| Crystal | Space group | Case | Method | Remark | Result | measured |
|---|---|---|---|---|---|---|
| Be15In2Ge15N32 | P1 | - | PBEsol | - | density 5.17 g/cm³; energy above competing phases 43 meV/atom | - |
| CsIr$_{4}$Ge$_{3}$ | P4/mmm, tetragonal | - | r2SCAN | - | net moment 0.00 μB per atom | - |
| LiCoV4O8 | R3m | - | r2SCAN | - | bulk modulus 179 GPa | - |
| Ta$_{2}$V$_{4}$O$_{15}$ | P4/n, tetragonal | - | r2SCAN | - | energy of formation -2.67 eV per atom | - |
| Rb$_{8}$Mo$_{3}$O$_{12}$(AsO$_{4}$) | P$\bar{1}$, triclinic | - | r2SCAN+U | - | shear modulus 12 GPa; Young's modulus 31 GPa | - |
| CaPtSi | P2$_{1}$3, cubic | neutral Ca vacancy (VCa), Ca-rich limit | r2SCAN | - | defect formation energy 3.42 eV | - |
| Cs3Sr2Ta3O10 | I4/m | - | r2SCAN+rVV10 | - | net moment 0.00 μB per atom | - |
| Ca₁₆SmCu₃₁O₆₄ | P-1 | - | r2SCAN+U | - | density 5.06 g/cm³ | - |
| RbAlSi | P4/nmm | (001) surface | r2SCAN | - | work function 1.30 eV | - |
| Sn$_{3}$O$_{4}$ | P2$_{1}$/c, monoclinic | (100) face | band alignment in G0W0 (on r2SCAN's bands) | - | ionisation energy by G0W0 at the most stable face 6.20 eV; electron affinity by G0W0 3.14 eV | - |
| Hf2W3Re | R-3m | (02-21) surface | r2SCAN | - | surface energy 3.27 J/m² | - |
| Na2AgTiCl6 | P-31c | - | r2SCAN | - | energy of formation -1.73 eV per atom | - |
| NiCr2O7 | P21 | - | r2SCAN+U+rVV10 | - | volume 14.4 Å³ per atom | - |
| NaNiCoO$_{4}$ | C2/m, monoclinic | (001) face, spin-unpolarized | r2SCAN+U+rVV10 | may be polar | surface energy 0.68 J/m² | - |
| Y2Hf2N3 | C2/m | - | r2SCAN | - | energy of formation -1.67 eV per atom | - |
| Sm$_{2}$Sc$_{2}$SnSiO | C2/m, monoclinic | - | r2SCAN | 4f moments left out | net moment 0.23 μB per atom | - |
| ordered Sn$_{0.1}$Ge$_{0.4}$Si$_{0.5}$ | I$\bar{4}$, tetragonal | - | r2SCAN | - | volume 22.3 Å³ per atom | - |
| Rh$_{2}$ZnTe | P4/nmm, tetragonal | - | r2SCAN | - | bulk modulus 40 GPa | - |
| RbCu$_{2}$TaS$_{4}$ | C2/m, monoclinic | - | r2SCAN | - | energy of formation -0.93 eV per atom | - |
| KAcTe$_{2}$ | R$\bar{3}$m, rhombohedral | - | r2SCAN+rVV10 | - | shear modulus 16 GPa; Young's modulus 41 GPa | - |
| MoB$_{2}$O$_{6}$ | C2, monoclinic | - | r2SCAN+U | - | theoretical band gap 3.15 eV | - |
| Rb2CuVTe2Se2 | C2/c | - | r2SCAN+rVV10 | - | bulk modulus 20 GPa | - |
| LiCd$_{2}$AlS$_{4}$ | P2$_{1}$, monoclinic | - | r2SCAN+rVV10 | - | density 3.63 g/cm³; cohesive energy 3.61 eV/atom | - |
| Tl$_{3}$PaF$_{8}$ | Pm$\bar{3}$m, cubic | (111) face | r2SCAN | - | surface energy 0.14 J/m² | - |
| NaHf$_{4}$B$_{6}$Bi$_{2}$ | P$\bar{3}$m1, trigonal | - | r2SCAN | - | energy of formation -0.73 eV per atom | - |
| Nd$_{2}$NiO$_{4}$ | P4$_{2}$/ncm, tetragonal | - | r2SCAN+U | - | density 7.41 g/cm³; energy above competing phases 26 meV/atom | - |
| Au$_{4}$In$_{3}$Sb$_{3}$ | P3m1, trigonal | (10$\bar{1}$0) face | r2SCAN | - | surface energy 0.52 J/m² | - |
| Ca$_{3}$UO$_{6}$ | P2$_{1}$/c, monoclinic | - | r2SCAN | - | volume 14.1 Å³ per atom | Ca3UO6 (P21): volume = 14.16 Å³/atom (diffraction) |
| Cd$_{14}$TiSe$_{16}$ | P$\bar{4}$2$_{1}$m, tetragonal | - | r2SCAN+rVV10 | - | energy of formation -0.75 eV per atom | - |
| Y$_{16}$CuSi$_{11}$ | P$\bar{4}$, tetragonal | - | r2SCAN | the magnetic order is undecided | net moment 0.07 μB per atom | - |
| MgZn5Ga3Sb3N12 | Pc | - | r2SCAN+rVV10 | - | shear modulus 80 GPa; Young's modulus 206 GPa | - |
| orthorhombic Ba$_{2}$In$_{2}$O$_{5}$ | - | - | an optimally tuned hybrid with spin-orbit coupling | - | theoretical band gap 2.76 eV | optical gap = 2.94 eV (at an unstated temperature, by diffuse reflectance spectroscopy, on a polycrystal) |